DFT results

PET-OMat-S (machine-learned potential) run on CrTiCN in R3m finished: compression modulus = 217 GPa
WC run on tetragonal Al1 Co1 Ru1 Ta1 in P4mm, No. 99, +0.75% isotropic strain within the (001) plane finished: computed energy band gap = 0.00 eV
DFT (PBEsol) run on Cd in P6/mmm finished: volume = 21.6 Å³ per atom [experiment: Cd (P63/mmc): volume = 21.59 Å³/atom (diffraction)]
MACE-MPA-0 (machine-learned potential) run on orthorhombic Nb1 O6 Pb2 Sc1 in Amm2, No. 38 (remark: without LO-TO splitting) finished: ω_max(Γ) = 696 cm^-1